Ho3Ni6Al2 (Im-3m): theory against experiment

### Volume
| source | value | notes |
|---|---|---|
| DFT-r2SCAN | 15.61 Å³/atom | calculated |
| DFT-PBE | 15.86 Å³/atom | calculated |
| expt. | 15.96 Å³/atom | diffraction |

### Lattice constant a
| source | value | notes |
|---|---|---|
| DFT-PBE | 8.869 Å | calculated |
| expt. | 8.888 Å | diffraction |